crystal; symmetry; case; observed; functional; remark; theoretical energy band gap [eV]
monoclinic CaLa2Ni4Ga2; C2/m; (010) surface, thickness t = 8.3 Å; -; DFT (r2SCAN); -; 0.00
monoclinic Pb2Ti3O8; C2/m; (110) surface, thickness t = 10.6 Å; -; hybrid DFT (HSE06); -; 3.83
Fe3Ga2; R-3m; (11-20) surface, 8.1 Å film; -; DFT (LDA); -; 0.00
orthorhombic Ir2ZnGa; Cmmm; -; -; hybrid DFT (HSE06); -; 0.00
LaYIrGa; Amm2; (010) surface, 10.4 Å film; -; hybrid DFT (HSE06); -; 0.00
In3AlSb3As; Pm; -; -; MS-PBEl; doubtful: the gap is so narrow that the bands may be crossed or inverted; 0.05
monoclinic Zn2HgO3; C2/m; -; -; DFT-PBEsol; -; 0.40
tetragonal Ag7Cu3; P4/mmm; (110) surface, thickness t = 8.1 Å; -; hybrid DFT (HSE06); -; 0.00
LaBiO4; -; (001) film, about 10 Å thick (on the ordered crystal's own axes), with S for the outermost O; -; hybrid DFT (HSE06); -; 1.25
monoclinic Au3Sn4; C2/m; -; -; hybrid DFT (HSE06); -; 0.00
monoclinic CaLaCuTe3; P21/m; (010) surface, thickness t = 8.6 Å; -; DFT (r2SCAN); -; 1.55
SrPO3F; P21/c; -; -; HSEsol; -; 7.21
monoclinic TiSi (titanium monosilicide); C2/c; -; TiSi (Pnma): band gap 0 eV (metallic, no gap); hybrid DFT (HSE06); -; 0.00
tetragonal Nb4BSi; P4/mcc; -; -; hybrid DFT (HSE06); -; 0.00
tetragonal WMo2Co2; I4mm; (100) surface, thickness t = 10.8 Å; -; DFT-PBEsol; -; 0.00
orthorhombic ordered Mg0.2Zn0.8O; Immm; -; Mg0.2Zn0.8O (wurtzite, P63mc): band gap 3.58 eV (film, 300 K, UV-Vis transmittance and reflectance); LDA (VWN); -; 1.33
monoclinic ordered Hf0.5Ti0.5Se2; P2/m; -; -; DFT (LDA); -; 0.00
NiCuAl3; -; thin (11-20)-oriented layer, ~8 Å thick, outermost Al replaced by In; -; DFT-PBEsol; -; 0.00
cubic MoCr; Fd-3m; (311) surface, thickness t = 3.6 Å; -; hybrid DFT (HSE06); doubtful; 0.00
orthorhombic Ca3Mg2Ga; Cmmm; (100) surface, thickness t = 8.0 Å; -; TASK; -; 0.00
rhombohedral CrZrCN; R3m; (11-20) surface, thickness t = 6.3 Å; -; PBEsol+DMFT; not the ground state; 0.00
hexagonal AgAlO2 (silver aluminate); P63/mmc; (10-10) surface, thickness t = 7.5 Å; bulk AgAlO2 (Pna21): band gap 2.95 eV (powder); AM05; -; 1.20
monoclinic PbCO2Cl; C2/m; (110) surface, thickness t = 8.3 Å; -; HSE12s; -; 4.62
tetragonal Ti2ZnSn; I4/mmm; -; -; hybrid DFT (HSE06); -; 0.00